Calculated properties

r2SCANh predicts that substitutional Al on the Ga site in ScInGa₂O₆ (#164) (1 out of 6) has a computed largest energy gap near the Fermi level of 3.752 eV and a computed energy gap between occupied and unoccupied states of 3.752 eV. r2SCANh gives a neutral In-on-Ga antisite (site 1 of 2) in In2Ga3Sb5 (C2) (30-atom cell) a computed largest energy gap near the Fermi level of 0.819 eV and a computed energy gap between occupied and unoccupied states of 0.819 eV. In experiments on undoped Ga0.6In0.4Sb (alloy, F-43m), the band gap is 0.4 eV (polycrystal, 300 K, electrical and optical). HSE06@PBE gives BaS₂ (#15) a computed largest energy gap near the Fermi level of 2.604 eV and a computed energy gap between occupied and unoccupied states of 2.604 eV. In the lab, BaS2 (C2/c) shows a band gap of 2.72 eV (nanostructure, diffuse reflectance). PBE+D3(BJ) predicts that SiSe₂ (#72) has a computed largest energy gap near the Fermi level of 1.480 eV and a computed energy gap between occupied and unoccupied states of 1.480 eV. In the lab, SiSe2 (phase not stated) shows a band gap of 2.4 eV. TPSS predicts that Cd substituting for Ag in rock-salt AgCl (Fm-3m) (1 in 16) has a computed largest energy gap near the Fermi level of 0.773 eV and a computed energy gap between occupied and unoccupied states of 0.000 eV. When undoped AgCl (Fm-3m) is measured, the band gap is 3.2 eV (indirect). PBEsol0 gives a neutral Li interstitial in Cd₅S₂SeTe₂ (#8) (supercell size: 30 atoms) a computed largest energy gap near the Fermi level of 0.644 eV and a computed energy gap between occupied and unoccupied states of 0.000 eV. HSE06@PBE gives substitutional N on the O site in alpha-cristobalite GeO₂ (#92) (1 out of 16) (remark: doubtful) a computed largest energy gap near the Fermi level of 3.193 eV. In experiments on undoped GeO2 (rutile, P42/mnm), the optical gap is 5.35 eV (direct-allowed transition). PBE0 gives N substituting for O (next to 2 Ti) in HfTiO4 (Pmc21) (6.25% N) (remark: doubtful) a computed largest energy gap near the Fermi level of 3.227 eV. In experiments on HfTiO4 (orthorhombic, Pbcn), the optical gap is 3.42 eV (nanostructure, nanocrystalline sputtered film, allowed indirect transition, optical transmission). HSE06@PBE gives a neutral O-site vacancy (next to 3 In and 1 Zn) in InGaZnO₄ (#160) (supercell size: 28 atoms) a computed largest energy gap near the Fermi level of 1.733 eV and a computed energy gap between occupied and unoccupied states of 1.733 eV. In experiments on undoped InGaZnO4 (phase not stated), the band gap is 3.4 eV. PBE predicts that substitutional Ge on the C site (next to 3 C and 1 Si) in SiC₇ (#215) (1 out of 28) has a computed largest energy gap near the Fermi level of 1.828 eV and a computed energy gap between occupied and unoccupied states of 1.828 eV. HSE06@PBE predicts that Sr₃Al₃Si₂TaO₁₄ (#150) has a computed largest energy gap near the Fermi level of 6.672 eV and a computed energy gap between occupied and unoccupied states of 6.672 eV. LDA predicts that substitutional La on the Mg site in MgZn₃O₄ (#38) (1 out of 4) has a computed largest energy gap near the Fermi level of 1.125 eV and a computed energy gap between occupied and unoccupied states of 0.000 eV. As measured, MgZn3O4 (alloy, P63mc) has a band gap of 3.83 eV (film, optical absorption).